We ran GGA-PBEsol on an isolated sheet of Ga2 Se1 Te1 (remark: doubtful) and found that its CBM depth below vacuum is 4.18 eV.
When the (0001) surface of alpha-Ga2O3 in R-3c (6.8 Å film) is calculated with PBEsol+D3(BJ), the CBM depth below vacuum is 4.48 eV. Experiment gives Ga2O3 (β) an electron affinity of 4 eV (bulk).
When the (11-20) surface of NaBiSSe in R3m (8.2 Å film) is calculated with AM05, the CBM depth below vacuum is 2.94 eV.
We ran revPBE on the (11-20) surface of InGaZnO4 in R3m (8.4 Å film) (remark: doubtful: the cell's symmetry or starting geometry may have kept it from a lower structure) and found that its CBM depth below vacuum is 4.52 eV.
When a (110) slab of zinc-blende ZnS (3.8 Å thick layer) is calculated with r2SCAN+rVV10, the CBM depth below vacuum is 3.03 eV. As measured, it has an electron affinity of 3.8 eV ((110) face, photoemission ionisation energy minus band gap).
We ran GGA-PBE on the (100) surface of alpha-cristobalite SiO2 in P41212 (10.1 Å film) and found that its CBM depth below vacuum is 4.67 eV. In the lab, SiO2 (amorphous) shows an electron affinity of 0.9 eV (300 K, approximate).
We ran r²SCAN on the (010) surface of Al3AsSb2 in Imm2 (19.1 Å film) and found that its CBM depth below vacuum is 4.23 eV.
We ran GGA-PBE on a (001) slab of monoclinic silicon (Si) in C2/m, no. 12 (hydrogen-terminated film, 11.1 Å thick) and found that its CBM depth below vacuum is 3.91 eV.
When a (010) slab of orthorhombic calcium magnesium silicide (CaMgSi) in Pnma, no. 62 (8.8 Å thick layer) is calculated with HSE, the CBM depth below vacuum is 2.76 eV.
We ran r2SCAN+D3(BJ) on an isolated sheet of rhombohedral Hg1 Pb1 Se2 in R3m, no. 160 (3-layer stack) (remark: doubtful) and found that its CBM depth below vacuum is 6.04 eV.
When a (001) slab of orthorhombic Mg2 O3 Zn1 in Immm, no. 71 (9.1 Å thick layer) is calculated with GGA-PBEsol, the CBM depth below vacuum is 3.13 eV.
When a (010) slab of monoclinic Ge2 N4 Si1 in P21/m, no. 11 (4.5 Å thick layer) is calculated with PBE0@PBE, the CBM depth below vacuum is 4.81 eV.